WSiO4 (I41md), (110)-oriented surface, d_slab = 8.7 Å by r²SCAN -> calculated bandgap 0.65 eV
ordered Zr0.5Ti0.5O2 (P21212), (010)-oriented surface, d_slab = 5.1 Å by PBEsol -> calculated bandgap 2.87 eV [experiment: bulk Zr0.5Ti0.5O2 (alloy, Pbcn): band gap = 3.65 eV (diffuse reflectance at room temperature)]